First-principles data

We ran r2SCAN0 on Ruddlesden–Popper Sr3Ti2O7 and found that its formation energy is -3.44 eV/atom.
Experiment gives FeF2 (P42/mnm) a volume of 12.17 Å³/atom (diffraction). We ran LAK on rutile FeF2 (space group P42/mnm) and found that its volume is 12.3 Å³/atom.
In experiments on AgAlTe2 (I-42d), the band gap is 2.27 eV. We ran PBE0 on AgAlTe2 (space group I-42d) (on the r2SCAN+rVV10 structure) and found that its calculated least direct gap is 2.74 eV.
When Na3Sn2ClF6 (R-3c) is measured, the band gap is 3.88 eV (UV-vis-NIR diffuse reflectance). When Na3Sn2ClF6 (space group R-3c) is calculated with r2SCANh, the calculated band gap is 4.28 eV.
Experiment gives ZrAl3 (I4/mmm) a = 4.014, c = 17.32 Å (tetragonal). When D023 zirconium trialuminide (space group I4/mmm) is calculated with hybrid DFT (HSE06), the lattice constant a is 4.001 Å and the lattice constant c is 17.232 Å.
As measured, Ba3P3O10Cl (Pca21) has a volume of 16.64 Å³/atom (293 K, diffraction). We ran LAK on Ba3P3O10Cl (space group Pca2_1) and found that its volume is 16.9 Å³/atom.
In the lab, KV2O4(IO3)3 (Ima2) shows a = 14.136, b = 10.201, c = 8.064 Å (293 K, diffraction, on the paper's own axes). We ran DFT (PBEsol) on KV2O4(IO3)3 (space group Ima2) and found that its lattice constant a is 13.773 Å, its lattice constant b is 10.188 Å and its lattice constant c is 7.871 Å.
In the lab, PrFe4P12 (Im-3) shows a volume of 14.03 Å³/atom (diffraction). We ran r2SCANh on filled skutterudite PrFe4P12 and found that its volume is 13.8 Å³/atom.